SnGe4SeTe4 (space group Cm), biaxially strained by -3% in the (100) plane / r2SCAN+rVV10 / unit cell dimension a: 7.587 Å / b: 4.053 Å / c lattice constant: 17.70 Å / mass density: 6.113 g/cm^3 / average nearest-neighbor distance ⟨d_NN⟩: 2.762 Å / smallest first-neighbour distance of germanium: 2.725 Å
ScGe2SbTe5 (space group P3m1) / rev-vdW-DF2 / unit cell dimension a: 4.214 Å / c lattice constant: 17.06 Å / mass density: 6.011 g/cm^3 / average nearest-neighbor distance ⟨d_NN⟩: 2.931 Å / smallest first-neighbour distance of tellurium: 2.887 Å / d_max from Te to its first coordination shell: 3.261 Å
GdScFe4 (space group F-43m), 12 GPa / DFT (PBEsol) (remark: not the ground state) / unit cell dimension a: 6.819 Å / mass density: 8.915 g/cm^3 / average nearest-neighbor distance ⟨d_NN⟩: 2.545 Å / smallest first-neighbour distance of iron: 2.404 Å / d_max from Fe to its first coordination shell: 2.418 Å / relative volume variation: -7.039 %
δ-TiH2 (space group Fm-3m), at 4.5 GPa / DFT (PBE) / unit cell dimension a: 4.378 Å / mass density: 3.948 g/cm^3 / average nearest-neighbor distance ⟨d_NN⟩: 1.896 Å / smallest first-neighbour distance of titanium: 1.896 Å / d_max from Ti to its first coordination shell: 1.896 Å / relative volume variation: -2.973 % [measured: TiH2 (CaF2 type, Fm-3m) at ambient pressure: a = 4.454 Å; TiH2 (fcc, Fm-3m) at ambient pressure: density = 3.752 g/cm³]
BaCuBi (space group P63/mmc), at 1 GPa / r2SCAN meta-GGA / unit cell dimension a: 4.693 Å / c lattice constant: 9.497 Å / mass density: 7.516 g/cm^3 / average nearest-neighbor distance ⟨d_NN⟩: 3.007 Å [measured: BaCuBi (P63/mmc) at ambient pressure: a = 4.726, c = 9.438 Å (diffraction)]
WTi3O8 (space group C222), biaxially strained by +1.5% in the (010) plane / DFT (PBEsol) / unit cell dimension a: 5.521 Å / b: 9.226 Å / c lattice constant: 5.524 Å / mass density: 5.375 g/cm^3 / average nearest-neighbor distance ⟨d_NN⟩: 1.945 Å / smallest first-neighbour distance of oxygen: 1.925 Å
TaReS4 (space group P-6m2), 1 GPa / rVV10 / unit cell dimension a: 3.318 Å / c lattice constant: 11.84 Å / mass density: 7.285 g/cm^3 / average nearest-neighbor distance ⟨d_NN⟩: 2.454 Å / avg. NN distance at the Ta site (6 neighbors): 2.486 Å
anatase TiO2 (space group I4_1/amd), +1% [001] uniaxial strain / DFT-LDA / unit cell dimension a: 3.737 Å / c lattice constant: 9.561 Å / mass density: 3.974 g/cm^3 / average nearest-neighbor distance ⟨d_NN⟩: 1.913 Å / smallest first-neighbour distance of titanium: 1.913 Å / d_max from Ti to its first coordination shell: 1.977 Å [measured: unstrained TiO2 (I41/amd): a = 3.771, c = 9.43 Å (diffraction); unstrained TiO2 (anatase, I41/amd): density = 3.9 g/cm³ (specific gravity)]